Calculated properties

Calculations on Ag2GaBSSe3 (P1) (+2% biaxial strain in the (001) plane) with DFT-r2SCAN yield a longest distance from Ag to its first shell of neighbours of 2.828 Å and a strain normal to the (001) plane of -3.050 %.
With DFT-HSE06, we obtain for IrCu₂Al (F4̄3m, no. 216) a lowest optical phonon at the zone centre (negative if imaginary) of 143.9 cm⁻¹.
With AM05, we obtain for SnGeO₄ (I4̄m2, no. 119) (+2% (001) biaxial strain) a calculated band gap of 1.3 eV.
Calculations on In3GaP2Sb2 (C2) (+3% biaxial strain in the (100) plane, other dimensions held) with MACE-MPA-0 (machine-learned potential) yield an energy relative to the unstrained cell of 17.10 meV/atom and a mean in-plane stress, positive in tension of 2.935 GPa.
Calculations on La₂AuGe (Fm3̄m, no. 225) with MS2 yield a density of states within about 0.2 eV of the Fermi level of 1.148 states/eV per atom and a mean Fermi velocity of 2.477 10⁵ m/s.
Calculations on RbPCl₆ (C2/m, no. 12) with DFT (LDA) yield a formation energy of -1.2 eV per atom.
Calculations on Pt₂B (Pnnm, no. 58) with PET-OMAD-S (machine-learned potential) yield a shear modulus (Hill average) of 64.16 GPa, a Young's modulus (Hill average) of 176.7 GPa, a Poisson's ratio (Hill average) of 0.377, a longitudinal speed of sound in a polycrystal of 4.333 km/s, a transverse speed of sound in a polycrystal of 1.927 km/s and an elastic Debye temperature of 276.4 K.
With DFT-HSE06, we obtain for Cs₂AgBiCl₆ double perovskite (Fm3̄m, no. 225) (-0.8% (001) biaxial strain) a calculated smallest direct gap of 3.837 eV.
With PBEsol+DMFT, we obtain for La₂CoRhSi₆ (Amm2, no. 38) a largest lasting moment of a d shell in the paramagnet of 0.086 μB, a largest instantaneous moment of a d shell of 1.333 μB and a mass enhancement of the quasiparticles of 1.063.
With DFT-r2SCAN, we obtain for Pd₃In₂ (I4/mmm, no. 139) (at the lattice parameters of Pd₃Al₂) a density of states within about 0.2 eV of the Fermi level of 0.297 states/eV per atom.
Calculations on Fr2MoOCl5 (I4mm) with DFT-PBEsol yield a formation energy of -1.6 eV per atom.
Calculations on CaPdF₆ (Fm3̄m, no. 225) with DFT-PBEsol yield a formation energy of -2.3 eV per atom.
Calculations on CaHgC4N4S4 (I-4) with DFT-HSE06 (remark: doubtful: it includes the strain energy of another functional's geometry) yield a formation energy of -0.1 eV per atom.
With MACE-MPA-0 (machine-learned potential), we obtain for Sr₂P₂O₂S₃ (C2/m, no. 12) a formation energy of -1.5 eV per atom.
In the lab, unstrained NiSi (Pnma) shows a volume of 12.10 Å³/atom (diffraction). With DFT (LDA), we obtain for MnP-type NiSi (Pnma) (-1% biaxial strain in the (100) plane) a volume of 11 Å³ per atom.
With HSE06+D3, we obtain for GeNH₆F (R3m, no. 160) a volume of 10 Å³ per atom.